DFT results

Task: estimate the r²SCAN result for Ir5Ga3B2 in P4/mbm, No. 127.
Answer: formation energy -0.25 eV atom⁻¹

Task: estimate the r²SCAN result for Ir5In2GeB2 in P4/mbm, No. 127.
Answer: formation energy -0.15 eV atom⁻¹

Q: What does r²SCAN give for Ni5Be in Cmmm, No. 65?
A: The formation energy is -0.10 eV atom⁻¹.

Q: What does r2SCAN+rVV10 give for TlTcO4Cl2 in Fmm2, No. 42?
A: The formation energy is -1.15 eV atom⁻¹.

Q: What does r²SCAN give for Lu2O2S (lutetium oxysulfide) in P63/mmc, No. 194?
A: The formation energy is -3.45 eV atom⁻¹.

Task: estimate the r²SCAN result for ThCoC2 in Amm2.
Answer: formation energy -0.33 eV atom⁻¹

Q: What does r²SCAN give for ZnAl in P4/nmm, No. 129?
A: The formation energy is 0.02 eV atom⁻¹.

Task: estimate the PBEsol result for Sc5Sb3 in P4/nmm.
Answer: formation energy -0.88 eV atom⁻¹
Experiment gives Sc5Sb3 (Pnma) a formation enthalpy of -763.2 kJ/mol (powder, 298 K, high-temperature direct synthesis calorimetry).

Task: estimate the r2SCAN+rVV10 result for A15 Ta3Sb.
Answer: formation energy -0.19 eV atom⁻¹

Q: What does r²SCAN give for Li5AlO4 in Pbca?
A: The formation energy is -2.40 eV atom⁻¹.

Q: What does r²SCAN give for ThNiSn in Pnma, No. 62?
A: The formation energy is -0.59 eV atom⁻¹.

Q: What does r2SCAN+rVV10 give for ZnBeTe2 in P-4m2, No. 115?
A: The formation energy is -0.48 eV atom⁻¹.